Simulation summary

Compound & Symmetry & Case & Functional & Remark & Result & experimental value \\
\hline
monoclinic MgCu$_{2}$In$_{2}$S$_{5}$ & Cm & - & r²SCAN & - & volume 21.5 Å3/atom & - \\
orthorhombic CaTi$_{2}$N$_{3}$ & Immm & - & HSE & - & E$_{form}$ -1.57 eV per atom & - \\
orthorhombic SnGe$_{2}$Si$_{5}$ & Pmm2 & under biaxial strain of -1.2% in the (100) plane & PET-OMat-S (machine-learned potential) & without LO-TO splitting & highest-frequency Γ mode without LO–TO splitting 466 cm^-1 & - \\
rhombohedral GaAlB$_{3}$N$_{5}$ & R3m & under biaxial strain of +0.75% in the (0001) plane & r²SCAN & - & low-frequency dielectric constant 10.1 & - \\
rhombohedral Y$_{2}$ZnGeO$_{6}$ & R3 & - & optB86b-vdW & - & volume 11.5 Å3/atom & - \\
spinel Sc$_{2}$MgSe$_{4}$ & Fd-3m & - & HSE & - & computed band gap E$_{g}$ 2.05 eV & band gap = 2.3 eV (powder, optical absorption) \\
LiZrPtIn & F-43m & +2% biaxial strain in the (001) plane & PBEsol on HSE06 bands with spin–orbit coupling & - & direction-averaged μ$_{e}$ at 300 K 33.70 cm² V⁻¹ s⁻¹; average electron mobility in the strained plane at 300 K 34.18 cm² V⁻¹ s⁻¹; electron mobility perpendicular to the strained plane at 300 K 32.75 cm² V⁻¹ s⁻¹; directionally averaged hole mobility at 300 K 38.72 cm² V⁻¹ s⁻¹; mean in-plane hole mobility at 300 K (plane of strain) 35.12 cm² V⁻¹ s⁻¹; hole drift mobility perpendicular to the plane of strain (T = 300 K) 45.94 cm² V⁻¹ s⁻¹ & - \\
orthorhombic HfPt$_{5}$ & Cmmm & - & HSE & - & volume 15.8 Å3/atom & - \\
BaMgTiSe4 & P4/nbm & - & r²SCAN & - & low-frequency dielectric constant 7.5 & - \\
hexagonal SrHgSi & P6$_{3}$/mmc & - & GGA-PBEsol & - & Voigt–Reuss–Hill shear modulus 33.66 GPa; Hill Young's modulus E$_{H}$ 83.09 GPa; elastic stiffness c11 126.5 GPa; elastic stiffness c12 35.03 GPa; elastic stiffness c13 31.48 GPa; elastic stiffness c33 56.58 GPa & - \\
CsAgPo & P4/nmm & +1% biaxial strain in the (001) plane & CAM-B3LYP+SOC & - & volume 40.6 Å3/atom & - \\
orthorhombic InGaPAs & Pmm2 & - & r²SCAN & - & shear sound speed (polycrystalline) 2.819 km s⁻¹; Debye temperature from elastic constants 322.7 K & - \\
tetragonal Rh$_{5}$Au & P4/mmm & cell parameters taken from Pt$_{5}$Au & r²SCAN & - & DOS near E$_{F}$ (about ±0.2 eV) 1.550 states/eV per atom & - \\
B4P2AsSb & P-4m2 & - & MS0 & - & E$_{form}$ -0.13 eV per atom & - \\
tetragonal KAg$_{2}$SbSe$_{4}$ & I-42m & - & MACE-MPA-0 (machine-learned potential) & - & volume 30.1 Å3/atom & - \\
tetragonal Pt$_{4}$Rh$_{6}$LiAu & I4/mmm & - & GGA-PBEsol & without LO-TO splitting & highest-frequency Γ mode without LO–TO splitting 381 cm^-1 & - \\
rhombohedral CaSc$_{2}$ZrO$_{6}$ & R-3 & - & r²SCAN & - & volume 14.1 Å3/atom & - \\
monoclinic MgCdZnSe$_{2}$S & C2 & - & r2SCAN-L & doubtful: it includes the strain energy of another functional's geometry & mixing enthalpy with respect to Imm2 MgCdZnS$_{3}$ and Imm2 MgCdZnSe$_{3}$ 7.639 meV per atom & - \\
monoclinic HfTi$_{4}$Mn & C2/m & - & N12 & - & E$_{form}$ -0.12 eV per atom & - \\
LaYSc2Au4Al4 & C2/m & - & GGA-PBEsol & - & volume 20.1 Å3/atom & - \\
orthorhombic TaRuPtPd & Pmmm & - & GGA-PBEsol & - & shear sound speed (polycrystalline) 2.978 km s⁻¹; Debye temperature from elastic constants 402.6 K & - \\
B20 PtAl & - & +1.2% strain applied along the [111] axis & AM05 & - & DOS near E$_{F}$ (about ±0.2 eV) 0.203 states/eV per atom; elastic strain energy 1.306 meV per atom; uniaxial stress (+ tensile, − compressive) 2.481 GPa & - \\
tetragonal La$_{2}$IrGaSb & P4/mmm & - & MACE-MPA-0 (machine-learned potential) & - & bulk elastic modulus 65 GPa & - \\
rhombohedral VB$_{3}$ & R-3m & - & HSE & - & elastic stiffness c33 258.4 GPa; elastic stiffness c44 231.4 GPa; Poisson's ratio (Hill) 0.206; isotropic aggregate V$_{P}$ 10.93 km s⁻¹; shear sound speed (polycrystalline) 6.652 km s⁻¹; Debye temperature from elastic constants 1085 K & - \\